Simulation summary

We ran GW (G0W0 from PBE) on NaYF4 [R-3m] and found that its computed minimum direct band gap is 10.16 eV.
In the lab, unstrained Si3N4 (γ, spinel, Fd-3m) shows a band gap of 5.05 eV. When willemite-II Si3N4 [I-43d] (+1% uniaxial strain along [111]) is calculated with HSE06@PBE, the computed minimum direct band gap is 5.656 eV.
We ran DFT (PBEsol) on Sc5InN6 [C2/m] (under biaxial strain of +2% in the (001) plane) and found that its computed minimum direct band gap is 0.901 eV.
As measured, WSeS (alloy, P63/mmc) has an optical gap of 1.77 eV (1 layer, micro-photoluminescence peak). When WSeS [P-6m2] ((0001) plane strained biaxially by +2.4%, remaining dimensions unchanged) is calculated with HSE06@PBE, the computed minimum direct band gap is 1.673 eV.
In the lab, Zn0.75Mg0.25S (alloy, P63mc) shows a band gap of 3.95 eV (film, 300 K, optical transmission). We ran DFT (PBEsol) on MgZn3S4 [P3m1] (+3% biaxial strain in the (0001) plane, other dimensions held) and found that its computed minimum direct band gap is 2.029 eV.
When a nanosheet of ScSb3Se2Te4 is calculated with HSE06 hybrid DFT, the computed minimum direct band gap is 1.639 eV.
We ran HSE03 on Sr2GeTiO6 [P-3m1] (at the lattice parameters of Sr2GeMnO6) and found that its computed minimum direct band gap is 3.997 eV.
As measured, unstrained SiC (3C, F-43m) has a smallest direct gap of 6.0 eV (298 K). When 4H-SiC (under biaxial strain of +1.5% in the (0001) plane) is calculated with HSE06@PBE, the computed minimum direct band gap is 4.434 eV.
When Al3As2Sb [I-4m2] ([001] axis strained uniaxially by +1.5%) is calculated with GW (G0W0 from PBE), the computed minimum direct band gap is 1.940 eV.
When Sn2GeSiO8 [C2/m] is calculated with GW (G0W0 from PBE), the computed minimum direct band gap is 3.640 eV.
We ran HSE03 on ordered Cd0.5Zn0.5O [P3m1] and found that its computed minimum direct band gap is 1.024 eV.
When RbBSe3 [P2_1/c] (under biaxial strain of +1.6% in the (100) plane) is calculated with PBE0@PBE, the computed minimum direct band gap is 3.382 eV.
When WMoSeTe3 [P3m1] (under biaxial strain of -1% in the (0001) plane) is calculated with DFT-LDA, the computed minimum direct band gap is 0.760 eV.
When Mg0.5Zn0.5O (alloy, P63mc) is measured, the band gap is 4.5 eV (film). When ordered Mg0.5Zn0.5O [R-3m] ((0001) plane strained biaxially by -4.5%, remaining dimensions unchanged) is calculated with PBE0@PBE, the computed minimum direct band gap is 6.264 eV.
Measurements on SnS2 (P-3m1) find a smallest direct gap of 2.88 eV (CdI2 type, single crystal, forbidden direct transitions, optical absorption). We ran PBE0@PBE on berndtite (SnS2) [P-3m1] and found that its computed minimum direct band gap is 3.260 eV.
When ZrSnSe4 [P-3m1] (under biaxial strain of -1% in the (0001) plane) is calculated with DFT-LDA (remark: doubtful: the gap is so narrow that the bands may be crossed or inverted), the computed minimum direct band gap is 0.856 eV.
We ran TASK on NaGaTe2 [I4/mcm] (at 1 GPa) and found that its computed minimum direct band gap is 1.152 eV.
We ran DFT (PBEsol) on InGa2Al2As5 [Cm] and found that its computed minimum direct band gap is 0.534 eV.
We ran GLLB-SC on AlAsO4 [I-4] and found that its computed minimum direct band gap is 7.956 eV.
We ran HSEsol on ordered Zr0.25Ti0.75O2 [P2] (at 15 GPa) and found that its computed minimum direct band gap is 4.112 eV.
We ran optB88-vdW on AlLuO3 [P-3m1] and found that its computed minimum direct band gap is 3.086 eV.
When KLaTi2O6 [Amm2] (under biaxial strain of +0.5% in the (001) plane) is calculated with DFT (PBEsol), the computed minimum direct band gap is 2.050 eV.
When HfZr3O8 [Pm] is calculated with DFT (PBEsol), the computed minimum direct band gap is 4.349 eV.
We ran r2SCAN meta-GGA on Mg2ZrTiO6 [P4/mmm] and found that its computed minimum direct band gap is 1.717 eV.
When InGaAl4N6 [Cm] ((100) plane strained biaxially by +1.6%, remaining dimensions unchanged) is calculated with vdW-DF-cx, the computed minimum direct band gap is 2.433 eV.
When Cs4ZnCl6 [Im-3m] (at 3 GPa) is calculated with DFT-LDA, the computed minimum direct band gap is 3.820 eV.
We ran HSE06@PBE on LaYTa2O8 [P2] (+3% shear strain between [010] and [100]) and found that its computed minimum direct band gap is 6.092 eV.
We ran PBE+D3(BJ) on PbCdTe2 [R3m] and found that its computed minimum direct band gap is 0.843 eV.
When In4Ga4SSe7 [Pm] (+2.4% uniaxial strain along [010], other dimensions held) is calculated with HSE06@PBE, the computed minimum direct band gap is 0.993 eV.
Experimentally, AlN (F-43m) has a smallest direct gap of 5.93 eV (film, spectroscopic ellipsometry). When cubic AlN [F-43m] (under biaxial strain of -2% in the (111) plane) is calculated with GW (G0W0 from PBE), the computed minimum direct band gap is 5.964 eV.
We ran DFT (PBEsol) on HfTiSiGeO8 [Imm2] and found that its computed minimum direct band gap is 1.400 eV.
When KScTi2O6 [Pmm2] is calculated with WC, the computed minimum direct band gap is 3.120 eV.